Simulation summary

[DFT-r2SCAN] indium gallium aluminum arsenide (InGaAlAs₃), slab cut parallel to the (010) plane, film thickness ca. 10 Å, Miller indices {100} referred to the underlying tetragonal lattice: ionization potential (IP) = 5.31 eV
[MEAM (force field)] L11 PtCu(10-10) surface in No. 166, film 5.5 angstroms in thickness: surface formation energy = 1.75 J/m^2
[DFT-r2SCAN] cubic aluminium nitride in No. 216, O_N defect, site fraction 1/27 (remark: doubtful): cell spin magnetic moment = 0.333 μB, maximum spin magnetic moment on a single atom = 0.001 μB
[DFT-PBE] Ba₂SrZr₂SnO₉ in No. 65, Cl_O defect (site 2 of 4), site fraction 1/18: energy of substitution = 3.84 eV
[DFT-PBE] Hf₄CN(010) surface in No. 65, film 11.4 angstroms in thickness: average nearest-neighbor distance ⟨dNN⟩ = 2.237 angstrom, extent of the slab's atomic coordinates along the surface normal = 10.49 angstrom, minimum interatomic distance = 2.196 angstrom
[DFT-PBE] tantalum niobium carbide (TaNbC₂), slab cut parallel to the (10-10) plane, ca. 8 Å thick, outermost carbon exchanged for silicon: electron work function = 4.95 eV
[DFT-PBEsol] Ag-Cu-Al compound AgCuAl in No. 156, (11-20) facet, film 7.0 angstroms in thickness: electron work function = 4.25 eV
[PBE+D3(BJ)] Bi₂Sb₂STe₅ in No. 6, freestanding sheet, layer number N = 1 (remark: doubtful): EA = 4.50 eV
[DFT-PBE] tantalum tungsten molybdenum nitride (TaW₂MoN₄) in No. 156: DOS within ~0.2 eV of EF = 0.326 states/eV per atom, shear modulus (VRH average) = 218.5 GPa, Young's modulus (Voigt–Reuss–Hill average) = 543.8 GPa, elastic modulus C11 = 628.8 GPa, elastic modulus C12 = 215.5 GPa, elastic modulus C13 = 193.1 GPa
[DFT-PBE] Ta2Nb4C3 in P-3m1, Mn substituting for Ta, 25% Mn: DOS within ~0.4 eV of EF = 0.500 states/eV per atom, spin polarization near the Fermi level = 5.11 %
[DFT-PBE] PtPdGe in P-62m: DOS within ~0.4 eV of EF = 0.210 states/eV per atom
[DFT-PBEsol] Pt3Fe in P4/mmm: DOS within ~0.4 eV of EF = 0.978 states/eV per atom, maximum spin magnetic moment on a single atom = 3.299 μB; vs experimental value: Pt3Fe (Cu3Au type, Pm-3m): ordered moment 3.3 μB (for Fe, 0 K, saturation moment)
[DFT (LDA)] NaBiCl₄ (sodium tetrachlorobismuthate) in No. 12, freestanding sheet, layer number N = 1: calculated lowest direct band-gap energy E_dir = 2.889 eV
[DFT-PBEsol] Fe-Pt-Ni compound Fe₆PtNi in No. 123, neutral Ni_Pt defect, 32-atom supercell, referenced to the pure elements: E_form = 0.43 eV
[DFT (LDA)] Al₂SeS in No. 187: calculated largest energy gap near the Fermi level = 1.105 eV, calculated HOMO-LUMO energy gap ΔEHL = 1.105 eV
[DFT-PBE] titanium vanadium oxide (TiVO₄) in No. 119, (100) facet, film 7.5 angstroms in thickness: surface formation energy = 0.42 J/m^2
[revPBE] TiO2 in Pnma, (010) surface, 7.5 Å film: surface formation energy = 0.29 J/m^2; vs experimental value: TiO2 (rutile, P42/mnm): mean surface energy 2.2 J/m² (anhydrous surface)
[rigid-ion Morse (force field)] clinopyroxene MgGeO3 in C2/c: volume = 11.6 Å³ per atom; vs experimental value: volume 10.88 Å³/atom (293 K, diffraction)
[HSE06@PBE] hexagonal gallium monotelluride in No. 194, freestanding sheet, 2-layer-thick film: calculated VBM–CBM gap = 1.31 eV; vs experimental value: GaTe (P63/mmc): smallest direct gap 1.45 eV (film, optical transmission)
[MACE-MPA-0 (machine-learned potential)] indium gallium aluminum oxide (InGaAl₂O₆) in No. 146: shear modulus (VRH average) = 98.38 GPa, Young's modulus (Voigt–Reuss–Hill average) = 252.1 GPa, maximum phonon frequency at Γ (simulation cell) = 671.5 cm^-1, formation energy referenced to the R3c phases of GaAlO₃ and InAlO₃ = 15.21 meV per atom, isotropic Poisson ratio (VRH) = 0.281, vL (polycrystal) = 7.617 km s⁻¹
[PBE+D3(BJ)] VMoS₂Te₂ in No. 187, As_S defect, 12.5% As substitution: lattice constant a = 3.347 angstrom, length of lattice vector c = 12.50 angstrom, mean dopant–neighbour distance over the 3 closest atoms = 2.461 angstrom, atomic volume change ΔΩ/Ω0 = 2.749 %
[DFT-PBEsol] SnGe₂N₄ in No. 11 (remark: doubtful): density = 5.526 g/cm³
[PBE+D3(BJ)] BiSbSeTe₂ in No. 160: lattice constant a = 4.244 angstrom, length of lattice vector c = 29.50 angstrom, density = 7.196 g/cm³, average nearest-neighbor distance ⟨dNN⟩ = 3.018 angstrom, mean interlayer spacing ⟨d⟩ = 9.835 angstrom
[DFT (LDA)] Hf₂SeTe₃ in No. 156, neutral Vac_Hf defect (next to 3 Se and 3 Te), calculated in a cell of 24 atoms: DOS within ~0.4 eV of EF = 0.369 states/eV per atom
[DFT-PBEsol] Sc2GaN3 in Immm, C substituting for N (site 1 of 2), 1 in 15: lattice constant a = 3.123 angstrom, cell parameter along the b axis = 4.496 angstrom, length of lattice vector c = 9.208 angstrom, mean dopant–neighbour distance over the 6 closest atoms = 2.219 angstrom, atomic volume change ΔΩ/Ω0 = 0.908 %
[PBE+D3(BJ)] 2H-tantalum disulphide in No. 194, freestanding sheet, layer number N = 1: DOS within ~0.2 eV of EF = 0.742 states/eV per atom
[DFT-PBEsol] In₈AsP₃Sb₄ in No. 156: formation energy referenced to the P3m1 phases of In₂AsSb and In₂PSb = -0.045 meV per atom
[DFT-PBEsol] Ge3Si5 in R3m, neutral Ge vacancy (site 1 of 3), 32-atom cell: mean outward NN displacement Δr around the defect = -0.616 angstrom, maximum atomic displacement in the host lattice = 2.062 angstrom
[MACE-MPA-0 (machine-learned potential)] Hf-Zr-Al compound Hf₃ZrAl₁₂ in No. 38: bulk modulus B0 = 121 GPa
[DFT-PBEsol] Cs₂AgInBr₃Cl₃ in No. 42: average nearest-neighbor distance around Br (CN = 2) = 2.724 angstrom
[DFT-PBEsol] 15R-zinc monosulfide(11-20) surface, film 3.8 angstroms in thickness: average nearest-neighbor distance ⟨dNN⟩ = 2.236 angstrom, extent of the slab's atomic coordinates along the surface normal = 2.237 angstrom, minimum interatomic distance = 2.235 angstrom
[DFT-PBEsol] In₃P₂As(11-20) surface in No. 156, film 6.3 angstroms in thickness: EA = 4.63 eV